{"formula": "Ge2Zn3O5", "sg": "Cm", "xc": "LDA", "hole mass (harmonic mean over directions) [m_e]": 2.137}
{"formula": "LaFClI", "sg": "R3m", "xc": "rSCAN", "remark": "doubtful: it includes the strain energy of another functional's geometry", "formation energy [eV per atom]": -3.09}
{"formula": "LaZr3N4", "sg": "Cmmm", "xc": "GGA-PBEsol", "volume [Å³ per atom]": 13.1}
{"formula": "Y3ScPt4", "sg": "P4/mmm", "xc": "r²SCAN", "resistivity from phonons at 300 K (in the basal plane) [μΩ cm]": 11.83, "resistivity from phonons at 300 K (along c) [μΩ cm]": 18.50, "electron-phonon coupling constant λ": 0.392, "electrons' mean free path at 300 K [nm]": 8.226}
{"formula": "RbAsCl3F", "sg": "P1", "xc": "GGA-PBEsol", "lattice constant a [Å]": 5.116, "lattice constant b [Å]": 5.239, "density [g/cm³]": 2.633, "mean distance to the nearest neighbour [Å]": 2.320}
{"formula": "TeP2O6F2", "sg": "P-3", "xc": "r²SCAN+D4", "remark": "doubtful: it includes the strain energy of another functional's geometry", "formation energy [eV per atom]": -2.13}
{"formula": "Co3Al2Si", "sg": "P4/mmm", "xc": "GGA-PBEsol", "net magnetic moment [μB per atom]": 0.19}
{"formula": "beta-tin", "case": "+1.5% strain applied along the [110] axis", "experiment": "unstrained Sn (I41/amd): electron–phonon coupling constant 0.72 (inversion of superconducting tunnelling spectra)", "xc": "r²SCAN", "electron-phonon coupling constant λ": 0.803, "electrons' mean free path at 300 K [nm]": 8.388}
{"formula": "CaZn4S5", "sg": "I-4m2", "case": "constrained to the CaZn4Se5 lattice", "xc": "GGA-PBEsol", "lowest optical phonon at the zone centre (negative if imaginary) [cm⁻¹]": 48.27, "mean electronic relative permittivity": 5.724, "long-wavelength refractive index (mean over directions)": 2.393, "birefringence (extraordinary less ordinary index)": -0.022}
{"formula": "B2 CoGa", "sg": "Pm-3m", "case": "at 6 gigapascals", "experiment": "CoGa (Pm-3m) at ambient pressure: volume 11.98 Å³/atom (diffraction)", "xc": "SG4", "volume [Å³ per atom]": 11.2}
{"formula": "Hf4Ru", "sg": "I4/m", "case": "at 6 GPa", "xc": "SevenNet-0 (machine-learned potential)", "remark": "without LO-TO splitting", "highest zone-center phonon frequency [cm⁻¹]": 118}
{"formula": "Fr2CuCl5", "sg": "P4/mmm", "xc": "MVS", "computed band gap [eV]": 0.00}
{"formula": "Ca5VO6", "sg": "C2/m", "case": "+2% strain along [010], no Poisson relaxation", "xc": "HSE", "remark": "not the ground state", "largest spin moment on one atom [μB]": 2.472, "energy relative to the unstrained cell [meV/atom]": 3.631, "uniaxial stress, positive in tension [GPa]": 4.373}
{"formula": "Be2Zn5S5Te2", "sg": "R3m", "xc": "GGA-PBEsol", "volume [Å³ per atom]": 20.1}
{"formula": "rhombohedral bismuth telluride", "case": "+1.5% strain applied along the [11-20] axis", "experiment": "unstrained Bi2Te3 (trigonal, R-3m): band gap 0.13 eV", "xc": "RS-DDH", "computed band gap [eV]": 0.57}
{"formula": "BaMgCu", "sg": "P-6m2", "xc": "PET-OMAD-S (machine-learned potential)", "lowest optical phonon at the zone centre (negative if imaginary) [cm⁻¹]": 68.85}
{"formula": "copper germanium sulfide", "sg": "Cmc2_1", "experiment": "Cu2GeS3 (Cc): band gap 1.59 eV (exciton photoluminescence)", "xc": "DD-RSH-CAM", "computed smallest direct gap [eV]": 1.839}
{"formula": "In2Al5As5P2", "sg": "R3m", "xc": "HISS+SOC", "computed smallest direct gap [eV]": 2.116}
{"formula": "Ga4TeSeS2", "sg": "Cm", "xc": "HSE06+D3", "computed band gap [eV]": 1.83}
{"formula": "Ti3Mo3IrCu", "sg": "R3", "xc": "HSE", "formation energy [eV per atom]": -0.25}
{"formula": "LaTaO4", "sg": "Cmc21", "case": "+1% uniaxial strain along [010]", "xc": "CAM-B3LYP", "computed band gap [eV]": 8.12}
{"formula": "ScGaF6", "sg": "Fm-3m", "xc": "GW (G0W0@HSE06)", "computed smallest direct gap [eV]": 11.59}
{"formula": "strontium zinc oxide", "sg": "Pnma", "case": "at 12 gigapascals", "xc": "HSE", "remark": "without LO-TO splitting", "highest zone-center phonon frequency [cm⁻¹]": 638}
{"formula": "ordered IrPTe0.25Se0.75", "sg": "R3", "xc": "mBEEF", "formation energy [eV per atom]": -0.56}
{"formula": "Cu4SeO", "sg": "P-43m", "xc": "r²SCAN0", "remark": "doubtful: the cell and its end members may not have kept one structure", "energy of mixing from Cu2O and Cu2Se in the Pn-3m structure [meV/atom]": -1.014}
{"formula": "NaAgF6", "sg": "R-3", "xc": "r²SCAN", "density [g/cm³]": 3.666, "mean distance to the nearest neighbour [Å]": 1.943}
{"formula": "TaW2N3", "sg": "R32", "xc": "GGA-PBEsol", "volume [Å³ per atom]": 10.3}
{"formula": "stannite Cu2ZnSiTe4", "sg": "I-42m", "experiment": "band gap 1.47 eV (stannite, 300 K, direct)", "xc": "HSE", "computed band gap [eV]": 1.11}
{"formula": "YScInGa", "sg": "F-43m", "xc": "GGA-PBEsol", "formation energy [eV per atom]": -0.54}
{"formula": "HfNi6Al", "sg": "P4/mmm", "xc": "r²SCAN+SOC", "density of states within about 0.2 eV of the Fermi level [states/eV per atom]": 0.723}
{"formula": "SnTiO3", "sg": "P2_1/m", "case": "(010) biaxial strain, ε = -2.4%", "xc": "rVV10", "lowest optical phonon at the zone centre (negative if imaginary) [cm⁻¹]": 46.18}
{"formula": "Cs2HfCl4Br2", "sg": "C2/m", "xc": "LDA", "remark": "doubtful: it includes the strain energy of another functional's geometry", "formation energy [eV per atom]": -2.13}